Simulation summary

Compound & Space group & Case & Theory & Result & experiment \\
\hline
Ti3Cu4 & I4/mmm, tetragonal & - & WC & density of states within about 0.4 eV of the Fermi level 0.581 states/eV per atom; spin polarisation near the Fermi level 3.13 %; largest spin moment on one atom 0.330 μB & ordered moment 0.17 μB (single crystal, for Ti, 5 K, single-crystal neutron diffraction) \\
Sr4Nb3O10 & I4/mmm & Ba substituting for Sr (9-fold site), 1 in 8 & rev-vdW-DF2 & density of states within about 0.4 eV of the Fermi level 0.255 states/eV per atom & - \\